Q: What does HSE06@PBE give for MgCdZn4O6 [P2/m, no. 10] (+1.6% biaxial strain in the (001) plane)?
A: The computed minimum vertical band gap is 2.609 eV.

Q: What does PBEsol give for CoNi [R-3m]?
A: The cell parameter a is 2.440 Å, the unit-cell parameter c is 12.04 Å, the crystallographic density D_x is 9.433 g cm⁻³ and the average nearest-neighbor distance is 2.440 Å.

Task: estimate the PBE result for TaNbN2 [Imm2, no. 44].
Answer: density of states within about 0.4 eV of the Fermi energy 0.090 states/eV per atom

Task: estimate the PET-OMAD-S (machine-learned potential) result for Cd6S3Se2Te [P31m] (+1.5% uniaxial strain along [1-100]).
Answer: V/N 27.4 Å3/atom

Q: What does PBEsol give for SrAl2HfO6 [R32, no. 155] (at 3 GPa)?
A: The V/N is 10.0 Å3/atom.

Q: What does PBEsol give for SiGe [P63/mmc] (remark: without LO-TO splitting)?
A: The top zone-centre optical mode is 472 cm⁻¹.
Experiment gives Si0.5Ge0.5 (diamond-type random alloy, Fd-3m) a highest zone-centre phonon of 490 cm⁻¹ (film, 300 K, Raman scattering).

Q: What does WC give for Nb6AlBi [Pm-3]?
A: The density of states within about 0.2 eV of the Fermi energy is 1.289 states/eV per atom.

Task: estimate the HSE06 result for In2GaAlSbAs3 [Pmm2, no. 25] (+1% uniaxial strain along [010]).
Answer: computed band-gap energy 0.95 eV